In the lab, AgCs2F4 (I4/mmm) shows a volume of 21.27 Å³/atom (diffraction). At the r²SCAN+D3 level, AgCs2F4 (Cmce) shows a volume per atom of 20.9 Å³/atom.

As measured, Zn2BaAs2 (Pnma) has a volume of 23.19 Å³/atom (diffraction). According to optB86b-vdW, α-Zn2BaAs2 (Pnma) has a volume per atom of 23.0 Å³/atom.

According to HSE, Mg3(BO3)2 (Pnnm) has an enthalpy of formation of -2.76 eV/atom.

As measured, SeO2 (P42/mbc) has a formation enthalpy of -230 kJ/mol (298 K). According to PBE0, alpha-selenium dioxide has an enthalpy of formation of -0.62 eV/atom.